First-principles data

KNaMg₂Si₄O₁₀F₂ (C2/m) was studied in DFT (PBEsol), where its bulk modulus K equals 66 GPa. Sr2Pt2In (C2/c) was studied in DFT (r2SCAN), where its ΔE_f equals -0.9 eV per atom. HgGaSbTe (R3m) was studied in hybrid DFT (HSE06) (remark: without spin-orbit coupling), where its calculated bandgap energy equals 0.2 eV. Within hybrid DFT (HSE06), the scandium carbide Sc₄C₃ (I4̄3d) (temperature: 300) is found to have a HSE06 BTE lattice thermal conductivity κ_L in the best-conducting direction at 300 K of 11.76 W/(m K), a relative weight of the four-phonon channel in the scattering of phonons that carry heat, from HSE06-based Boltzmann transport at 300 K of 11.0 %, a HSE06 BTE mean free path Λ_50 at 50% thermal conductivity accumulation at 300 K of 23.3 nm, a phonon thermal conductivity along a at 300 K from the BTE with HSE06 force constants of 11.76 W/(m K), a BTE-calculated LTC along the b axis at 300 K using HSE06 of 11.76 W/(m K) and a lattice thermal conductivity along the c axis at 300 K (BTE, HSE06) of 11.76 W/(m K). Within hybrid DFT (HSE06), the copper zinc indium sulfide Cu₂ZnIn₂S₅ (Cm) is found to have a calculated bandgap energy of 1.2 eV. Within r2SCANh, alpha-Mg₂SiO₄ is found to have a volume per atom of 10 Å3/atom. As measured, it has a volume of 10.37 Å³/atom (295 K, diffraction). Within r2SCAN+rVV10, the (101̄4) facet of Ca₂AsBr (R3̄m) is found to have a surface formation energy of 0.6 J m-2. Within hybrid DFT (HSE06), Ag2InGaS4 (I-4) is found to have a calculated direct gap E_g^dir of 1.83 eV and a calculated band gap with SOC of 1.82 eV.